Simulation summary

According to r2SCAN+D3(BJ)-ATM, a sheet of BiSb3Se4Te2 in Cm (1 layer) has a calculated Eg of 1.14 eV.

At the vdW-DF-C09 level, a 2D sheet of Hf4 Pt1 S10 in C2/m (1L) (remark: doubtful: it includes the strain energy of another functional's geometry) shows a heat of formation of -1.44 eV per atom.

At the PBEsol level, a thin (11-20)-oriented layer of Au1 Cu2 La1 (film thickness ~9 Å, plane indexed on the ordered lattice, Ag replacing the outermost Au atoms) shows a WF of 3.73 eV.

According to HSE06, a (11-20)-oriented surface of F6 Nb1 Zn1 in P312 (10.0 Å thick film) has a WF of 5.33 eV.

According to vdW-DF-cx, Ni1 O4 W1 in P2_1/c has a maximum site-projected spin moment of 1.504 Bohr magnetons. When Ni1 O4 W1 (P2/c) is measured, the ordered moment is 2.25 μB (for Ni, by neutron diffraction, on a single crystal).

According to r2SCAN, the point defect Si_Au in δ-AuSn (1 out of 16) has a substitution energy of 1.20 eV.

According to PET-OMat-S (machine-learned potential), Fe9Al8In4 in P1 has a GH of 58.88 GPa, a Young's modulus (Voigt–Reuss–Hill average) of 150.5 GPa, a maximum phonon frequency at Γ (simulation cell) of 398.6 1/cm, a mixing energy relative to Fe3Al4 and Fe3In4 in the C2/m structure of 40.61 meV atom⁻¹, a ν (Hill average) of 0.278 and a speed of sound (longitudinal, polycrystalline) of 5.537 km s⁻¹.

At the r2SCAN level, a neutral Ni vacancy in NiHg4 in Im-3m (25-atom cell) shows a D(E) averaged from about 0.4 eV below to about 0.4 eV above EF of 0.365 states/eV per atom.

According to PBEsol, Cu2 Pd1 Sn2 in P-6m2 has a min. optical phonon freq. at Γ (imag. as negative) of 39.15 1/cm.

At the PBEsol level, the point defect Cu_Fe in As1 Fe1 K1 in P4/nmm (1 out of 8) shows a unit-cell parameter a of 3.843 angstrom, a lattice parameter c of 10.58 angstrom, an average distance from the impurity site to the 4 nearest atoms of 2.397 angstrom and a relative change in volume per atom of 0.794 %.

According to LDA, the neutral point defect S_Se (site 2 of 4) in S6 Se4 Sn5 in P3m1 (45-atom simulation cell, with respect to the elemental phases) (remark: doubtful: it includes the strain energy of another functional's geometry) has a defect formation energy of -0.29 eV.

According to r2SCAN+rVV10, a neutral Mg vacancy in MgScS2 in R-3m (28-atom cell, from the pure elements) has a defect formation energy of -0.23 eV.

According to r2SCAN+rVV10, Cl substituting for Se (next to 1 Mo and 2 V) in MoVSe4 in Pmma (1 in 16) has a substitution energy of -0.91 eV.

According to PBEsol, Ca2 Ga1 Mg3 in R-3m has a D(E) averaged from about 0.4 eV below to about 0.4 eV above EF of 0.622 states/eV per atom.

According to HSE06, a (10-10)-oriented surface of Br6 Ir1 Na1 Rb2 in P-3m1 (12.7 Å thick film) has a calculated Eg (direct) of 3.349 eV.

According to evGW0@r2SCAN, the point defect Sn_P in In1 Na3 O8 P2 in C2/m (1 out of 8) (remark: doubtful) has a calculated widest DOS gap near the Fermi level EF of 3.604 eV.